First-principles data

Formula	Space group	System	Method	Remark	Result	measured
Cu₄Co	No. 12	(100) surface, film thickness 7.3 Å	WC	-	net moment 0.3 μB per atom	-
PbSn2O3	P21/m	sheet, 1 layer	rev-vdW-DF2	-	cleavage energy 0.4 J/m²	-
ordered In₀.₅Al₀.₅N	No. 31	(100) surface, film thickness 8.2 Å	DFT (PBEsol)	-	ionization potential 5.4 eV	-
monoclinic aluminum niobate	No. 12	(100) surface, film thickness 17.4 Å	DFT (PBEsol)	-	theoretical band gap 3.2 eV	-
GaBNSb	No. 156	(112̄0) surface, film thickness 3.4 Å	DFT (PBEsol)	-	surface energy 0.2 J/m²	-
TlMoCs₂F₆	No. 225	-	HSE06@PBE	-	largest spin moment on one atom 2.453 μB	-
CuPt-ordered InAs₀.₅Sb₀.₅	-	Sn incorporated on the In sublattice (next to 3 As and 1 Sb), 1-in-14 replacement	DFT (PBEsol)	-	density of states within about 0.4 eV of the Fermi level 0.117 states/eV per atom	-
W₂SSeTe₂	No. 156	P incorporated on the S sublattice, 1-in-4 replacement	DFT (PBEsol)	doubtful: the moment doesn't fit the electron count, so bands are partly filled on this k-mesh	theoretical gap between filled and empty levels 0.000 eV	-
GaSiGe₂	No. 1	neutral Ga vacancy (next to 3 Ga, 4 Ge and 3 Si), 32-site supercell	DFT-LDA	-	mean outward shift of the defect site's first shell of neighbours -0.041 Å; largest shift of a host atom 0.228 Å	-
HfCeN₂	No. 123	-	DFT (PBE)	doubtful: it includes the strain energy of another functional's geometry	energy of formation -1.4 eV per atom	-
silica	-	(0001)-cut slab, with a thickness of about 13 Å	DFT-LDA	-	theoretical smallest direct gap 3.861 eV	-
GeSSe	No. 156	2D form, 1-layer	PBEsol+D3	doubtful: the gap is so narrow that the bands may be crossed or inverted	theoretical smallest direct gap 0.697 eV	-
Ti₂MgO₄	No. 141	neutral Ti vacancy, supercell size: 28 atoms, reference: pure elements	PW91	doubtful: it includes the strain energy of another functional's geometry	defect formation energy 1.8 eV	-
MoWS₂Te₂	No. 8	-	r2SCAN+D3(BJ)	-	lattice constant a 14.00 Å; lattice constant b 3.360 Å; lattice constant c 5.776 Å; density 7.472 g/cm³; mean distance to the nearest neighbour 2.502 Å; β of the conventional cell 101.5 °	-
Ni3Fe	I4/mmm	Zn substituting for Fe, 12.5% Zn	DFT (PBE)	-	density of states within about 0.4 eV of the Fermi level 1.017 states/eV per atom; spin polarisation near the Fermi level -56.65 %; net spin moment of the cell 33.15 μB; largest spin moment on one atom 2.820 μB	-
Al₃Ga₃N₅P	No. 156	Pb incorporated on the Al sublattice (site 2 of 3), 1-in-9 replacement	r2SCAN meta-GGA	-	substitution energy 5.2 eV	-
Cs₂FI	No. 127	(100) surface, film thickness 17.4 Å	WC	-	ionization potential 3.3 eV	-
FeAgRb₄F₈	No. 12	-	DFT (PBEsol)	not the ground state	lattice constant a 14.48 Å; lattice constant b 4.233 Å; lattice constant c 8.797 Å	-
ordered Cd₀.₅Zn₀.₅S	No. 160	(112̄0) surface, film thickness 8.0 Å	HSE06@PBE	-	theoretical band gap 2.9 eV	-
ordered Ge₀.₃₇₅Sn₀.₅Si₀.₁₂₅	No. 8	-	PET-MAD-S 1.6 (machine-learned potential)	-	volume 30 Å³ per atom	-
RbBSe3	P21/c	(010) surface, 18.4 Å film	revPBE+D3(BJ)	-	electron affinity 2.0 eV	-
rock-salt lead selenide	No. 225	As incorporated on the Se sublattice, 1-in-16 replacement	r2SCAN meta-GGA	-	theoretical widest gap near the Fermi level 0.417 eV; theoretical gap between filled and empty levels 0.000 eV	undoped PbSe (Fm-3m): band gap 0.27 eV (powder, diffuse reflectance)
BN	F-43m	(110) surface, 7.6 Å film	PBE0@PBE	-	ionization potential 7.9 eV	-
hcp Ag	P63/mmc	(0001) surface, 4.7 Å film	PET-MAD-S 1.6 (machine-learned potential)	-	surface energy 0.9 J/m²	Ag (Fm-3m): mean surface energy 1.13 J/m² (solid-vapor interface)
ordered Ga₀.₅Al₀.₅As	No. 8	-	DFT (PBEsol)	-	mean distance from As to its 4 nearest neighbours 2.456 Å	-
SnCu₂Ag	-	(100)-cut slab, thickness: approx. 9 Å, indexing: ordered cell, substitution: Al for outermost Sn	DFT (PBEsol)	-	mean distance to the nearest neighbour 2.596 Å; height between the outermost atoms 6.626 Å; distance from a replaced site to the nearest atom of the rest of the film 2.510 Å	-
Ca₃AsPO₈	No. 160	-	DFT (PBEsol)	-	highest zone-centre vibration of the computed cell 1026 cm⁻¹	-
rock-salt ScN	Fm-3m	(001) surface, 4.5 Å film	DFT-LDA	-	electron affinity 3.3 eV	-
AlIn₃Sb₂Bi₂	No. 42	-	PBE+D3	-	theoretical band gap 0.0 eV	-
zinc-blende magnesium selenide	-	-	PBE+D3	-	volume 27 Å³ per atom	-
Pd₂SrPAs	No. 99	-	DFT (PBEsol)	doubtful: it includes the strain energy of another functional's geometry	energy of formation -0.8 eV per atom	-
Si₆C₅Ge	No. 25	neutral C-on-Si antisite (site 2 of 4), 48-site supercell	r2SCAN meta-GGA	-	density of states within about 0.4 eV of the Fermi level 0.065 states/eV per atom	-